First-principles data

According to HSE06+D3, monoclinic C14H14Cl2N2O4Pt [#15] (at 3 GPa) has a calculated smallest direct gap of 3.428 eV and a hole mass (harmonic mean over directions) of 3.002 m_e.
According to HSE06, orthorhombic ordered Sc0.2Al0.8N [#71] ((001) in-plane biaxial strain of -3.6%) has a calculated smallest direct gap of 2.750 eV and a median energy of the optical transitions of 10.50 eV. As measured, Sc0.2Al0.8N (alloy, P63mc) has a band gap of 5.0 eV (film, absorption edge from spectroscopic ellipsometry).
According to HSEsol, orthorhombic S [#63] (at 1.5 GPa) has a calculated smallest direct gap of 1.718 eV.
According to PBEsol, tetragonal HfTe2 [#122] has a calculated smallest direct gap of 1.292 eV.
According to HSE06, gahnite (ZnAl2O4) (+1% strain along the [110] axis, no transverse cell relaxation) has a calculated smallest direct gap of 5.825 eV, an energy relative to the unstrained cell of 0.944 meV/atom and a uniaxial stress, positive in tension of 3.749 GPa.
According to r2SCAN+rVV10, triclinic C8H5FN4 [#2] (at 3 GPa) has a calculated smallest direct gap of 2.828 eV.
At the r2SCAN+rVV10 level, Hg3Bi2S2Cl8 [C2/m] (+1.6% biaxial strain in the (100) plane, other dimensions held) shows a calculated smallest direct gap of 3.330 eV. Measurements on unstrained Hg3Bi2S2Cl8 (C2/m) find an optical gap of 3.26 eV (at an unstated temperature, by optical measurement).
At the DD-r2SCANH level, 4H-SiC (under +2.4% shear between [1-100] and [0001]) shows a calculated smallest direct gap of 4.654 eV. Experiment gives unstrained SiC (3C, F-43m) a smallest direct gap of 5.8 eV (X5v-X1c critical point transition, assigned with band calculation, reflectivity).
At the M05-2X level, triclinic C7H5Br2NO2 [#2] shows a calculated smallest direct gap of 6.498 eV.
According to B3LYP, monoclinic C2H6Zn [#14] (at 1 GPa) has a calculated smallest direct gap of 6.038 eV.
According to GW (G0W0@HSE06), hexagonal BaSe [#194] has a calculated smallest direct gap of 3.456 eV. In experiments on BaSe (phase not stated), the smallest direct gap is 3.66 eV (2 K, at X).
According to HSEsol, monoclinic ordered GeTe0.5S1.5 [#5] (+1% strain along the [010] axis, no transverse cell relaxation) has a calculated smallest direct gap of 2.706 eV and a median energy of the optical transitions of 5.961 eV.
At the r2SCANh+SOC level, monoclinic Ag3LaGa2O6 [#12] shows a calculated smallest direct gap of 2.129 eV.
According to HSE06, orthorhombic ZnGa2O4 [#63] has a calculated smallest direct gap of 3.829 eV and a median energy of the optical transitions of 11.27 eV.
At the B3LYP level, tetragonal Pb2Li2STeF2 [#99] (in the unit cell of Ba2Li2STeF2) shows a calculated smallest direct gap of 2.279 eV and a median energy of the optical transitions of 5.416 eV.
At the HSE06@PBE level, trigonal Li14P2N6O3 [#147] (+2.4% (0001) biaxial strain, out-of-plane dimension fixed) shows a calculated smallest direct gap of 5.264 eV.
At the optB88-vdW level, Cs2AuH5 [I4mm] (-2% biaxial strain in the (001) plane) shows a calculated smallest direct gap of 1.280 eV.
According to EV93, SrBi2SnO6 [R3] has a calculated smallest direct gap of 3.427 eV.
According to B3LYP, Li2PbNb2O7 [I4/mmm] has a calculated smallest direct gap of 3.977 eV.
According to PBEsol, hexagonal YTa7O19 [#188] has a calculated smallest direct gap of 3.289 eV.
At the HSE06 level, orthorhombic Sc4P2SbAsO16 [#71] (+2.4% strain applied along the [010] axis) shows a calculated smallest direct gap of 2.820 eV and a median energy of the optical transitions of 10.62 eV.
At the HSE06 level, orthorhombic In4AlP3Sb2 [#44] (in the unit cell of In4AlAs3Sb2) shows a calculated smallest direct gap of 0.398 eV.
At the HSE06 level, trigonal K3BiAs6Se12 [#147] (-1% strain applied along the [1-100] axis) shows a calculated smallest direct gap of 2.192 eV.
At the LDA level, HgI2 [C2/m] (on the lattice of CdI2) shows a calculated smallest direct gap of 0.953 eV. Experiment gives unstrained HgI2 (P42/nmc) a band gap of 2.15 eV (298 K, direct).
At the LC-ωPBE level, PbCd2SeTe2 [P3m1] (at 1 GPa) shows a calculated smallest direct gap of 5.477 eV.
According to rev-vdW-DF2, monoclinic GeH4 [#15] (at 2 GPa) has a calculated smallest direct gap of 5.455 eV.
At the HSE06 level, orthorhombic ScIn3AlN5 [#44] ((001) in-plane biaxial strain of +1%) shows a calculated smallest direct gap of 1.609 eV, an energy relative to the unstrained cell of 1.291 meV/atom and a mean in-plane stress, positive in tension of 1.437 GPa.
At the r2SCAN+rVV10 level, In2ZrI6 [R-3] shows a calculated smallest direct gap of 1.623 eV.
At the PBEsol level, cubic Y4C3 [#220] shows a calculated smallest direct gap of 0.336 eV.
At the HSE06 level, monoclinic Mg3SnSi2O8 [#12] shows a calculated smallest direct gap of 3.550 eV and a median energy of the optical transitions of 10.88 eV.
At the RS-DDH level, Rb2TlBr3 [Immm] (on the lattice of K2TlBr3) shows a calculated smallest direct gap of 5.465 eV.
According to PBEsol, Cd5Mg2Se2Te5 [R3m] has a calculated smallest direct gap of 0.556 eV.